Formula & Symmetry & Case & experiment & Method & Remark & Highest optical phonon frequency at Γ [cm^-1] \\
\hline
ordered Zr$_4$Al$_{0.5}$In$_{0.5}$ & P4/m, No. 83 & - & - & GGA-PBEsol & without LO-TO splitting & 276 \\
zinc-blende InP & F-43m, No. 216 & - & highest zone-centre phonon 302 cm⁻¹ (zinc blende, confocal micro-Raman) & GFN1-xTB (tight binding) & without LO-TO splitting & 332 \\
VPb$_2$Br$_6$ & C2/m, No. 12 & - & - & rVV10 & without LO-TO splitting & 211 \\
RhMn & Pm-3m & - & - & HSE & without LO-TO splitting & 218 \\
SrScIr$_4$ & F-43m, No. 216 & - & - & r²SCAN & without LO-TO splitting & 219 \\
TiSnPtSe$_6$ & P3m1, No. 156 & +3.6% biaxial strain in the (0001) plane & - & r2SCAN+D3(BJ) & without LO-TO splitting & 254 \\
KSr$_2$O$_6$I & R-3, No. 148 & - & - & GGA-PBEsol & without LO-TO splitting & 696 \\
ordered CaTe$_{0.2}$Se$_{0.8}$ & Immm, No. 71 & at 0.5 GPa & - & GGA-PBEsol & without LO-TO splitting & 242 \\